DFT results

tetragonal Ni2PdPt2Mn5 in P4/mmm, no. 123 by DFT (r2SCAN) (remark: doubtful: it includes the strain energy of another functional's geometry) → energy of formation -0.46 eV/atom
BaScAlO4 in Imma by hybrid DFT (HSE06) → calculated band gap 3.98 eV
orthorhombic Ni2Si in Pnma, no. 62, biaxially strained by -2.25% in the (100) plane by DFT (r2SCAN) → lattice constant a 5.120 Å, lattice constant b 3.611 Å, lattice constant c 6.848 Å, density 7.631 g/cm³, mean distance to the nearest neighbour 2.261 Å, shortest distance from Si to its first shell of neighbours 2.232 Å; vs experiment: Ni2Si (Pnma): a = 4.99, b = 3.72, c = 7.03 Å (diffraction, on the paper's own axes); unstrained Ni2Si (orthorhombic, Pnma): density 7.4 g/cm³ (298 K)
HgSe in R3m by DFT (PBEsol) → volume 29.0 Å³/atom; vs experiment: HgSe (F-43m): volume 27.98 Å³/atom (diffraction)
cubic Co21Mn2B6 in Fm-3m, no. 225 by DFT (r2SCAN) → net moment 1.24 μB/atom
wurtzite ZnO in P63mc by DFT (LDA) → volume 11.4 Å³/atom; vs experiment: volume 11.90 Å³/atom (293 K, diffraction)
orthorhombic YLa3Zn2O8 in Amm2, no. 38 by DFT (PBEsol) → onset of strong absorption (10 per μm) 4.400 eV, reflectance at 589 nm 16.92 %, refractive index at 589 nm 2.398, extinction coefficient at 589 nm 0.000, refractive index at 193 nm 2.692, extinction coefficient at 193 nm 1.252
RhSn2 in I4/mcm, +2% biaxial strain in the (110) plane by HSE12s → calculated band gap 0.00 eV; vs experiment: unstrained RhSn2 (C16, I4/mcm): band gap 0 eV (a metal, no gap)